Calculated properties

When Ge2 Hf1 O8 Si1 (Cmmm) (+3.6% uniaxial strain along [010], other dimensions held) is calculated with HSE06@PBE, the computed lowest direct band-gap energy E_dir is 4.022 eV.
We ran DFT-PBEsol on CoFe3B4 (Pm) (-3.6% biaxial strain in the (010) plane, other dimensions held) and found that its magnetization M is 0.38 μ_B/atom.
We ran DFT-PBE on C2 Hf1 N3 Zr4 (R-3m) and found that its formation energy per atom is -1.47 eV per atom.
When Ba1 Mg1 O6 Re1 Sr1 (F-43m) is calculated with DFT-PBEsol (remark: doubtful: it includes the strain energy of another functional's geometry), the formation energy per atom is -2.56 eV per atom.
We ran DFT-PBEsol on fcc Nb and found that its volume per atom is 18.1 Å^3/atom. Experiment gives Nb (Im-3m) a volume of 17.98 Å³/atom (diffraction).
We ran DFT-r2SCAN on rock-salt KF and found that its average electron effective mass is 0.55 m0.
When NbP (P63/mmc) is calculated with DFT-PBEsol, the minimum optical phonon frequency ω_min at the Γ point (imaginary modes negative) is 157.6 cm^-1.
We ran DFT-PBEsol on Ba6TiSiO10 (I-42m) and found that its average electron effective mass is 1.68 m0.
When Mo3AlC2 MAX phase is calculated with DFT-r2SCAN, the computed band-gap energy is 0.00 eV.
When Pb1 S3 Se3 Zn5 (P3m1) is calculated with DFT-PBEsol, the harmonic average of the effective mass of holes over crystal directions is 0.457 m0.
When LiBSiSe4 (I-4) is calculated with DFT (LDA) (remark: doubtful: it includes the strain energy of another functional's geometry), the formation energy per atom is -0.49 eV per atom.
When α-Ge3N4 is calculated with DFT-PBEsol, the volume per atom is 12.4 Å^3/atom.